Simulation summary

According to GGA-PBEsol, Bi1 F1 Pb1 Se2 in No. 129 (in the BaBiSe₂F lattice) has a conduction-band effective mass of 0.18 m₀. At the LDA+SOC level, Al2W2O7 in C2/m (at 2.5 GPa) shows a computed band gap Eg of 0.00 eV. According to r²SCAN, F6 Sn1 Sr1 in No. 148 has a conduction-band effective mass of 0.70 m₀. According to r²SCAN0, Be1 Fe1 Si1 in No. 107 (in the BeOsSi lattice) has a computed minimum direct band gap of 2.834 eV. According to HSE, Ag1 La1 Pt4 in No. 216 has a lowest q = 0 optical phonon frequency ν_opt (minus sign if imaginary) of 68.76 cm^-1. According to r²SCAN, Mo1 Si2 Zr2 in No. 127 (+5.4% shear, axes [110] and [001]) has a DOS near EF (about ±0.2 eV) of 0.342 states/eV per atom, a strain energy of 21.56 meV/atom and a τ_shear of 7.433 GPa. According to GGA-PBEsol, Al5 Ti1 W2 in No. 123 (uniaxial [110] strain of +0.5%) has a DOS near EF (about ±0.2 eV) of 0.625 states/eV per atom, a strain energy of 0.323 meV/atom and a uniaxial stress σ (positive in tension) of 1.231 GPa. At the MACE-MPA-0 (machine-learned potential) level, K2 Na1 O9 Ta3 in No. 164 shows a VRH shear modulus G of 109.1 GPa, a VRH Young's modulus of 271.9 GPa, an elastic stiffness constant C11 of 318.0 GPa, an elastic stiffness constant C12 of 98.39 GPa, an elastic stiffness constant C13 of 120.7 GPa and an elastic stiffness constant C33 of 294.6 GPa. At the HSEsol level, Ga1 Ni4 Pt4 in No. 139 shows a computed band gap Eg of 0.00 eV. At the HSE06+D3(BJ) level, ordered VPtS₃Te₀.₅Se₀.₅ in No. 1 (antiferromagnetic order between adjacent (001) planes) shows a maximum spin magnetic moment on a single atom of 1.035 μ_B and an energy relative to the solution obtained from ferromagnetic initial spins of 42.91 meV per V atom. According to HSE, Ag2 Ba1 S3 Se1 Si1 in No. 35 has a computed band gap Eg of 1.82 eV. According to LDA, cubic potassium hexachlorostannate in No. 225 (ε_biax = +1% in the (001) plane) has a computed minimum direct band gap of 1.910 eV. At the WC level, Co1 Cu3 Pt2 in No. 47 (ε_biax = +1% in the (001) plane) shows a DOS near EF (about ±0.2 eV) of 0.715 states/eV per atom, a spin polarization ratio near the Fermi energy of -48.95 % and a maximum spin magnetic moment on a single atom of 1.891 μ_B. At the DD-RSH-CAM level, C₅H₁₀N₂NiO₈ in No. 2 (external pressure of 2 GPa) shows a magnetic moment of 0.08 Bohr magnetons per atom. At the r²SCAN+D3(BJ) level, WHfS2Te2 in P-3m1 (-1% biaxial strain in the (0001) plane) shows a DOS near EF (about ±0.4 eV) of 0.425 states/eV per atom and a mean biaxial stress (tension positive) of -2.012 GPa. At the HSE level, Si7C5Ge2 in R3m (at 2 GPa) shows a DOS near EF (about ±0.4 eV) of 0.145 states/eV per atom. According to rev-vdW-DF2, Au2WS4 in I-42m has a hole conductivity effective mass (directional harmonic mean) of 0.614 m₀, a VRH shear modulus G of 19.29 GPa, a VRH Young's modulus of 47.88 GPa, an elastic stiffness constant C11 of 111.4 GPa and an elastic stiffness constant C12 of 19.50 GPa. According to r²SCAN, Sc4RhAg3 in P4/mmm has an E_f of -0.47 eV/atom. At the HSE03 level, Al3 Mg2 Rh1 in No. 166 (external pressure of 10 GPa) shows a DOS near EF (about ±0.2 eV) of 0.269 states/eV per atom. At the LDA level, Cs1 Ga6 in No. 221 shows a volume per atom of 30.1 Å³/atom. At the LDA level, Cl6 Li2 Re1 in No. 162 (in the Li₂ReBr₆ lattice) shows a maximum spin magnetic moment on a single atom of 1.720 μ_B, a VRH shear modulus G of 4.22 GPa, a VRH Young's modulus of 9.14 GPa, an elastic stiffness constant C11 of 28.09 GPa, an elastic stiffness constant C12 of 4.44 GPa and an elastic stiffness constant C13 of -1.79 GPa. According to GGA-PBEsol, Cu1 F6 Pt1 in No. 148 (external pressure of 4 GPa) has a spin polarization ratio near the Fermi energy of -99.88 % and a maximum spin magnetic moment on a single atom of 0.663 μ_B. At the HSE level, CdGa2O4 in P-42m shows a computed minimum direct band gap of 3.101 eV, a VRH shear modulus G of 34.67 GPa, a VRH Young's modulus of 93.34 GPa, an elastic stiffness constant C11 of 121.9 GPa, an elastic stiffness constant C12 of 101.5 GPa and an elastic stiffness constant C13 of 75.20 GPa. In the lab, CdGa2O4 (Fd-3m) shows a band gap of 3.5 eV (powder, diffuse reflectance). According to rigid-ion Morse (force field), K2NiF4-type Ba₂ZrO₄ has a volume per atom of 17.0 Å³/atom. In experiments on Ba2ZrO4 (I4/mmm), the volume is 17.16 Å³/atom (diffraction).